Calculated properties

At the r2SCAN+U shifted to the HSE06 gap level, VOF₂ [P1, #1] shows a refractive index at 589 nm (at 57° from b) of 1.89, a refractive index at 589 nm (at 43° from c) of 1.99 and a refractive index at 589 nm (at 47° from c) of 2.49. At the r2SCAN+rVV10 shifted to the HSE06 gap level, RbLaUS₄ [Imma, #74] shows a refractive index at 589 nm (along a) of 2.24, a refractive index at 589 nm (along b) of 2.09 and a refractive index at 589 nm (along c) of 2.13. According to r2SCAN+rVV10 shifted to the HSE06 gap, Cs2GeBr2Cl4 [I4/mmm] has a refractive index at 589 nm (across c) of 1.84 and a refractive index at 589 nm (along c) of 1.91. At the r2SCAN+rVV10 shifted to the HSE06 gap level, TlPbI₂Cl [Cmcm, #63] shows a refractive index at 589 nm (along a) of 2.66, a refractive index at 589 nm (along b) of 2.59 and a refractive index at 589 nm (along c) of 2.40. At the r2SCAN+rVV10 shifted to the HSE06 gap level, Hg₂SiTe₄ [I4̄2m, #121] shows a refractive index at 589 nm (across c) of 3.77 and a refractive index at 589 nm (along c) of 3.85. According to r2SCAN+rVV10 shifted to the HSE06 gap, La₃YTe₆ [P2₁/c, #14] has a refractive index at 589 nm (at 19° from a) of 3.45, a refractive index at 589 nm (at 14° from c) of 3.49 and a refractive index at 589 nm (along b) of 3.66. At the r2SCAN+U shifted to the HSE06 gap level, Zn₂Cr₂O₇ [Cm, #8] shows a refractive index at 589 nm (along b) of 2.44, a refractive index at 589 nm (at 27° from c) of 2.48 and a refractive index at 589 nm (at 10° from a) of 2.65. At the r2SCAN+U shifted to the HSE06 gap level, Ba2YWO6 [R-3m] shows a refractive index at 589 nm (across c) of 2.02 and a refractive index at 589 nm (along c) of 2.04. At the r2SCAN shifted to the HSE06 gap level, KMnTiS₃ [P1̄, #2] shows a refractive index at 589 nm (at 6° from a) of 2.32, a refractive index at 589 nm (at 12° from b) of 2.58 and a refractive index at 589 nm (nearly perpendicular to the ab plane) of 3.99. At the r2SCAN+rVV10 shifted to the HSE06 gap level, BeH₂Br₂ [C2/c, #15] shows a refractive index at 589 nm (at 4° from c) of 1.75, a refractive index at 589 nm (nearly perpendicular to the bc plane) of 1.78 and a refractive index at 589 nm (along b) of 1.78. According to r2SCAN+U shifted to the HSE06 gap, BiFeO₃ [R3̄c, #167] has a refractive index at 589 nm (across c) of 2.88 and a refractive index at 589 nm (along c) of 2.85. In the lab, BiFeO3 (R3c) shows a refractive index of 2.91 (at 1550 nm, 298 K, polycrystalline film, spectroscopic ellipsometry). In the lab, BiFeO3 (rhombohedral 3m perovskite, R3c) shows a refractive index of 2.836 (film, 47 nm, at 800 nm, in the basal plane, spectroscopic ellipsometry). At the r2SCAN shifted to the HSE06 gap level, Mg₄SnSi [P4/mmm, #123] shows a refractive index at 589 nm (across c) of 5.12 and a refractive index at 589 nm (along c) of 5.32.